Computed values

c-BN, P = 2 GPa by PET-MAD-S 1.6 (machine-learned potential) -> volume 5.8 Å³/atom; vs measured: BN (F-43m) at ambient pressure: volume 5.91 Å³/atom (diffraction)
CaC2-type YC2, -3% uniaxial strain parallel to [001] by r²SCAN -> volume 13.6 Å³/atom; vs measured: unstrained YC2 (I4/mmm): volume 13.95 Å³/atom (diffraction)
antifluorite Li2S (Fm-3m), at 1.5 GPa by MS2 -> volume 14.8 Å³/atom; vs measured: Li2S (Fm-3m) at ambient pressure: volume 15.62 Å³/atom (diffraction)
LaAuSn (P63mc) by PET-OMat-S (machine-learned potential) -> volume 26.5 Å³/atom